sodium lithium iron oxide Na₃LiFe₄O₁₂ (R3) | r²SCAN | K0 89 GPa
W₃Se₂S₁₂ (P1) | r²SCAN+D4 | K0 27 GPa
palladium hydride PdH (Fm3̄m) | r²SCAN | K0 188 GPa [experiment: bulk modulus 159 GPa (X-ray diffraction to 100 GPa)]
ZrMo3N (P4/mmm) | r²SCAN | K0 256 GPa
barium vanadium oxide BaV₆O₁₆ (Cm) | r²SCAN+U | K0 29 GPa
magnesium cobalt iron oxide Mg₅CoFe₁₂O₂₄ (Imm2) | r²SCAN+U | K0 175 GPa
GeS₂ (Fd3̄m) | r²SCAN+rVV10 | K0 63 GPa [experiment: GeS2 (amorphous): bulk modulus 13.5 GPa]
sodium silver fluoride NaAg₂F₆ (C2/c) | r²SCAN | K0 47 GPa
yttrium cobalt silicide YCoSi₂ (Immm) | r²SCAN | K0 130 GPa
MnPd intermetallic (P2₁/c) | r²SCAN | K0 132 GPa
Mn₆Ta₃Ti₃Ge₅Si (P6̄2m) | r²SCAN | K0 143 GPa
nickel aluminum silicide Ni₁₂Al₁₁Si (P3) | r²SCAN | K0 174 GPa
LuMn2GaGe (I4mm) | r²SCAN | K0 86 GPa
titanium chromium germanide Ti₄Cr₂Ge₅ (Ibam) | r²SCAN | K0 120 GPa
MnLi₃Ge₄As₂ (Pmmn) | r²SCAN | K0 50 GPa
In13P11S3 (Cc) | r²SCAN+rVV10 | K0 55 GPa
NiNbN2 (R-3m) | GGA-PBEsol | K0 216 GPa
RuMnLa₂P₂O₂ (P4̄m2) | r²SCAN | K0 101 GPa
manganese hafnium molybdenum nitride MnHf₂MoN₂ (Pmma) | r²SCAN | K0 218 GPa
ZrO2 (P42/nmc) | r²SCAN | K0 188 GPa [experiment: ZrO2 (P21/c): bulk modulus 159 GPa (powder, 298 K, synchrotron X-ray diffraction under hydrostatic pressure)]
MnMgGe₂O₆ (P3̄m1) | r²SCAN+U | K0 171 GPa
Ir₂Si₃Te₃ (R3̄) | r²SCAN+D4 | K0 115 GPa
lithium magnesium iodide Li₆MgI₈ (Fm3̄m) | r²SCAN | K0 19 GPa
Mn2Co3Be20Al5 (I-4m2) | r²SCAN | K0 144 GPa